{"formula": "Tb", "sg": "P63/mmc", "xc": "optB86b-vdW", "remark": "4f levels left out", "calculated energy band gap [eV]": 0.0, "observed": "Tb (phase not stated): band gap 0 eV (metallic, no gap)"}
{"formula": "Mo2Be", "sg": "I4/mcm", "case": "(321) surface", "xc": "DFT (r2SCAN)", "E_surf [J/m^2]": 3.3}
{"formula": "LaMgSi2", "sg": "I41/amd", "xc": "r2SCAN+rVV10", "compression modulus [GPa]": 76}
{"formula": "defect chalcopyrite ZnAl2Se4", "case": "temperature: 300, grain: 20, mass of: Zn, mass: 112.4", "xc": "Boltzmann equation in r2SCAN, with Zn's mass set to 112.4", "wave-like tunneling fraction of the lattice thermal conductivity at 300 K from the Boltzmann transport equation in r2SCAN with the mass of one element altered [%]": 1.00, "four-phonon contribution to the total scattering rate of heat-carrying phonons at 300 K with one element's mass modified (BTE, r2SCAN) [%]": 7.0, "phonon MFP at 50% κ_L accumulation at 300 K from the r2SCAN BTE with the atomic mass of one element modified [nm]": 136.7, "r2SCAN phonon thermal conductivity in the a direction at 300 K from Boltzmann transport theory with one element's mass artificially altered [W/mK]": 7.30, "phonon thermal conductivity along the b axis at T = 300 K from r²SCAN Boltzmann transport calculations with the mass of one atomic species modified [W/mK]": 7.30, "phonon thermal conductivity in the c direction at 300 K from the BTE with r2SCAN force constants and one element assigned a different mass [W/mK]": 8.21}
{"formula": "Sr(SCN)2", "sg": "C2/c", "xc": "DFT (PBEsol)", "V/N [Å³ per atom]": 19, "observed": "volume 19.12 Å³/atom (diffraction)"}
{"formula": "LaCuOSe", "sg": "P4/nmm", "xc": "hybrid DFT (HSE06)", "calculated energy band gap [eV]": 2.7, "observed": "band gap 2.8 eV (powder, diffuse reflectance absorption edge)"}
{"formula": "Y2ScN3", "sg": "C2/m", "xc": "hybrid DFT (HSE06)", "calculated energy band gap [eV]": 1.0}
{"formula": "AlAsO3", "sg": "R-3", "xc": "DFT (r2SCAN)", "shear elastic modulus [GPa]": 31, "modulus of elasticity in tension [GPa]": 74}
{"formula": "Sr3Al2P4", "sg": "C2/c", "xc": "r2SCAN+rVV10", "ΔH_f [eV per atom]": -1.2}
{"formula": "half-Heusler TiPtGe", "case": "temperature: 900, carriers: holes, doping: 19", "xc": "DFT (r2SCAN)", "AMSET hole mobility along the second-best axis at 900 K [cm2/V·s]": 16, "ratio of POP to total scattering rate for holes in the pristine crystal at T = 900 K [%]": 90, "Fröhlich scattering rate for holes in the pristine material at 900 K [per ps]": 69.4, "hole drift mobility μ computed using AMSET at a carrier density of 10¹⁹ cm⁻³ and 900 K [cm2/V·s]": 14, "electrical conductivity σ computed with AMSET for 10¹⁹ cm⁻³ hole doping at 900 K [S/cm]": 23, "peak thermoelectric power factor (PF) for holes along the most favorable axis calculated with AMSET at 900 K [μW/(cm K²)]": 52.3}
{"formula": "Sc6NpO12", "sg": "R-3", "xc": "hybrid DFT (HSE06)", "calculated energy band gap [eV]": 4.0}
{"formula": "Li2Th2Zn15", "sg": "R-3m", "xc": "DFT (r2SCAN)", "density ρ [g/cm3]": 7.95, "decomposition energy (negative if stable) [meV/atom]": -8, "cohesive energy (E_coh) [eV per atom]": 2.22, "density of states at the Fermi level [per eV per atom]": 0.29}
{"formula": "phenakite-type Li2SeO4", "xc": "DFT (r2SCAN)", "shear elastic modulus [GPa]": 21, "modulus of elasticity in tension [GPa]": 55}
{"formula": "Ge2Te3", "sg": "C2", "case": "scheme: MBD-FI, parts: layers", "xc": "HSE06+TS (on r2SCAN's structures)", "exfoliation energy per unit area (HSE06+TS-vdW) [meV/Å²]": 14.5}
{"formula": "tetragonal TaNi3", "xc": "linear response in r2SCAN", "electron-phonon coupling constant": 0.16}
{"formula": "Li4Ca3Si2N6", "sg": "C2/m", "xc": "r2SCAN, quasi-harmonic to first order", "average linear CTE at 300 K (r2SCAN) [10⁻⁶/K]": 12.1, "average linear thermal expansion coefficient from 300 to 1000 K calculated with r2SCAN [10⁻⁶/K]": 14.5, "thermodynamic Gruneisen parameter γ_th at T = 300 K from the r2SCAN meta-GGA": 1.43, "r2SCAN thermal pressure coefficient at 300 K [MPa/K]": 3.70}
{"formula": "InAsSe", "sg": "Pnma", "xc": "hybrid DFT (HSE06)", "calculated energy band gap [eV]": 1.2}
{"formula": "Fe3InGe2", "sg": "P6/mmm", "xc": "DFT (r2SCAN)", "compression modulus [GPa]": 118}
{"formula": "Ca6HfO8", "sg": "Fm-3m", "xc": "harmonic phonons in HSE06 (as a correction to r2SCAN's)", "average vibrational frequency calculated with the HSE06 hybrid functional [cm-1]": 308, "HSE06 zero-point energy [meV/atom]": 57.2, "ω_min of primitive-cell-doubling phonons (HSE06, negative if imaginary) [cm-1]": 86.6, "maximum phonon frequency (HSE06) [cm-1]": 628}
{"formula": "Ca3Pd", "sg": "Pnma", "xc": "DFT (r2SCAN)", "shear elastic modulus [GPa]": 14, "modulus of elasticity in tension [GPa]": 36}
{"formula": "Ca2Hf3O8", "sg": "C2/m", "xc": "Boltzmann equation in r2SCAN", "proportion of the phonon thermal conductivity due to interband tunnelling at 300 K in r2SCAN [%]": 4.09, "ratio of κ_L in the most conductive direction to that in the least conductive at 300 K (Boltzmann transport, r²SCAN)": 1.73, "smallest principal value of the lattice thermal conductivity tensor at 300 K from the Boltzmann transport equation with r²SCAN [W/mK]": 5.20, "average frequency-normalised phonon broadening at 300 K at the r2SCAN level [%]": 1.8, "average lattice thermal conductivity at 300 K from the Boltzmann transport equation with r2SCAN [W/mK]": 7.14}
{"formula": "perovskite NdRhO3", "sg": "Pnma", "xc": "DFT (r2SCAN)", "remark": "4f moments left out", "magnetic moment per atom [μB/atom]": 0.0}
{"formula": "NaC10NF14", "sg": "P-1", "xc": "r2SCAN with the gap of HSE06, with independent particles", "thin-film extinction coefficient (k) at λ = 193 nm": 0.14, "n_film(193 nm)": 1.22}
{"formula": "Zn3BeS4", "sg": "I-42m", "case": "temperature: 300, grain: 20", "xc": "DFT (r2SCAN)", "lattice thermal conductivity along the most conductive direction at 300 K (BTE, r2SCAN) [W/mK]": 19.65, "isotopically pure average lattice thermal conductivity at 300 K (r2SCAN, BTE) [W/mK]": 20.10, "τ_4ph⁻¹/τ_tot⁻¹ for heat-carrying modes (r2SCAN-BTE, T = 300 K) [%]": 9.3, "phonon mean free path at 50% cumulative lattice thermal conductivity at 300 K (BTE, r2SCAN) [nm]": 249.1, "κ_ph,a (300 K, r2SCAN BTE) [W/mK]": 18.51, "BTE-calculated b-direction phonon thermal conductivity κ_ph at 300 K in r2SCAN [W/mK]": 18.51}
{"formula": "Cd2ZnTe3", "sg": "Cc", "xc": "Boltzmann equation in r2SCAN+rVV10", "off-diagonal share of the lattice thermal conductivity at 300 K from r2SCAN Boltzmann transport [%]": 3.06, "ratio of κ_L in the most conductive direction to that in the least conductive at 300 K (Boltzmann transport, r²SCAN)": 1.12, "smallest principal value of the lattice thermal conductivity tensor at 300 K from the Boltzmann transport equation with r²SCAN [W/mK]": 3.79, "mean ratio of phonon line width to phonon frequency at 300 K (DFT-BTE, r2SCAN) [%]": 1.88, "average lattice thermal conductivity at 300 K from the Boltzmann transport equation with r2SCAN [W/mK]": 3.95}
{"formula": "SrLaMgTaO6", "sg": "Pc", "xc": "r2SCAN+rVV10", "density ρ [g/cm3]": 6.97, "decomposition energy (negative if stable) [meV/atom]": -11, "cohesive energy (E_coh) [eV per atom]": 6.81}
{"formula": "Li3Zn2F7", "sg": "Cmc21", "xc": "G0W0 with spin-orbit coupling", "calculated energy band gap [eV]": 9.1}
{"formula": "Y4TaN5", "sg": "I4", "case": "(001) surface", "xc": "DFT (r2SCAN)", "E_surf [J/m^2]": 1.1}
{"formula": "K2Zn6O7", "sg": "Pnnm", "xc": "DFT (r2SCAN)", "density ρ [g/cm3]": 4.96, "cohesive energy (E_coh) [eV per atom]": 3.63}
{"formula": "MgHgZn2Se4", "sg": "I-42m", "xc": "DFT (r2SCAN)", "lattice thermal conductivity along the most conductive direction at 300 K (BTE, r2SCAN) [W/mK]": 2.86}
{"formula": "Mg2CrNb2O8", "sg": "C2/c", "xc": "DFT (r2SCAN)", "magnetic moment per atom [μB/atom]": 0.3}
{"formula": "TaCo3Ga2", "sg": "P-3m1", "case": "(11-20) surface plane", "xc": "DFT (r2SCAN)", "vacuum work function [eV]": 4.7}